Computed values

TaCuBr2F [Pmmm] / DFT-PBEsol / ΔH<sub>f</sub>: -0.62 eV atom⁻¹
Al<sub>3</sub>B<sub>5</sub>N<sub>4</sub>P<sub>4</sub> [Cm], -4.5% [100] uniaxial strain / PBE+D3(BJ) / theoretical band gap E<sub>g</sub>: 0.00 eV
beta-N<sub>4</sub>Si<sub>3</sub> [P6<sub>3</sub>/m], (10-10) in-plane biaxial strain of +2% / GFN1-xTB (tight binding) / cell volume per atom: 11.6 Å³ per atom; vs lab value: unstrained N4Si3 (P63/m): volume = 10.39 Å³/atom (200 K, diffraction)
HfSi<sub>4</sub>TaTi<sub>2</sub> [Pmmm], (001) in-plane biaxial strain of -1% / PET-MAD-S 1.6 (machine-learned potential) / cell volume per atom: 15.3 Å³ per atom
O<sub>9</sub>Pb<sub>3</sub>Ti<sub>2</sub>Zr [Pmm2] / DFT-HSE06 / theoretical band gap E<sub>g</sub>: 3.29 eV
ordered Ge<sub>0.5</sub>Sn<sub>2.5</sub>N<sub>4</sub> [Pm] / SCAN / CBM effective mass: 0.14 m0
AlMn<sub>3</sub> [Fm-3m] / PET-OMat-S (machine-learned potential) (remark: not the ground state) / Hill shear modulus: 83.33 GPa / Hill Young's modulus E<sub>H</sub>: 205.6 GPa / elastic stiffness c11: 198.1 GPa / elastic stiffness c12: 94.06 GPa / elastic stiffness c44: 114.3 GPa / ν<sub>VRH</sub>: 0.234
Cu<sub>2</sub>Fe<sub>2</sub>Ni [Immm] / DFT-PBEsol / cell volume per atom: 11.1 Å³ per atom
ordered Nb<sub>0.5</sub>Ta<sub>0.5</sub>Al<sub>3</sub> [Cmmm] / MACE-MPA-0 (machine-learned potential) (remark: without LO-TO splitting) / maximum zone-center phonon frequency (no LO-TO splitting): 376 1/cm
Lu<sub>2</sub>Pd<sub>2</sub>Sn [P4/mbm] / DFT-PBEsol / ΔH<sub>f</sub>: -0.92 eV atom⁻¹
CHf<sub>2</sub>N<sub>2</sub>Ti [P-3m1], same cell size and shape as Hf<sub>2</sub>ZrCN<sub>2</sub> / DFT-PBE / electronic density of states near the Fermi level (within about 0.2 eV): 0.379 states/eV per atom
wurtzite CdSe [P63mc], +1.5% uniaxial strain along [0001] / bond-order (force field) / lowest optical phonon frequency at Γ (imaginary shown as negative): 56.16 1/cm
MoNbSe<sub>8</sub>W<sub>2</sub> [Pmm2], -2% [001] uniaxial strain / rev-vdW-DF2 (remark: doubtful: the average over energy may be far from the value at the Fermi level itself, and can even change the other way) / electronic density of states near the Fermi level (within about 0.4 eV): 0.276 states/eV per atom
GeO<sub>4</sub>Sn<sub>2</sub>Zn, 2D sheet / DFT-PBEsol (remark: doubtful) / IP: 4.94 eV
PtAu [P4/mmm], -0.5% biaxial strain in the (110) plane / EAM (force field) (remark: without LO-TO splitting) / maximum zone-center phonon frequency (no LO-TO splitting): 144 1/cm
Al<sub>2</sub>AsGa<sub>2</sub>Sb<sub>3</sub> [R3m], -1.5% [0001] uniaxial strain / DFT-PBEsol / lowest optical phonon frequency at Γ (imaginary shown as negative): 35.85 1/cm
Fe2Pt3Ni3 [P-4m2], -3% biaxial strain in the (001) plane / DFT-PBE / theoretical band gap E<sub>g</sub>: 0.00 eV
ordered Ba0.5Ca0.5TiO3 [P4/mmm, #123], +0.8% axial strain in the [110] direction / DFT-r2SCAN / avg. transverse strain ε<sub>T</sub>: -0.185 %
Bi<sub>2</sub>GaLaO<sub>6</sub> [R3] / r2SCAN+rVV10 (remark: doubtful) / m<sub>h</sub>* (harmonic average over directions): 1.243 m0
B2 AlNi [Pm-3m] / PET-OMAD-S (machine-learned potential) (remark: without LO-TO splitting) / maximum zone-center phonon frequency (no LO-TO splitting): 297 1/cm
FeLa<sub>2</sub>O<sub>6</sub>Ti [R-3], (0001) in-plane biaxial strain of +2% / DFT-PBE / theoretical band gap E<sub>g</sub>: 0.00 eV
η′-Cu<sub>6</sub>Sn<sub>5</sub>, (001) in-plane biaxial strain of -1% / DFT-PBEsol / cell volume per atom: 17.2 Å³ per atom; vs lab value: unstrained Cu6Sn5 (C2/c): volume = 17.78 Å³/atom (diffraction)
Cd<sub>2</sub>MgS<sub>5</sub>Zn<sub>2</sub> [R3m], under an applied pressure of 2 GPa / DFT-PBE / volume strain ε<sub>V</sub>: -3.159 %
BaO<sub>5</sub>Ti<sub>2</sub> [C2/m], (001) in-plane biaxial strain of +1.5% / DFT-r2SCAN / CBM effective mass: 0.96 m0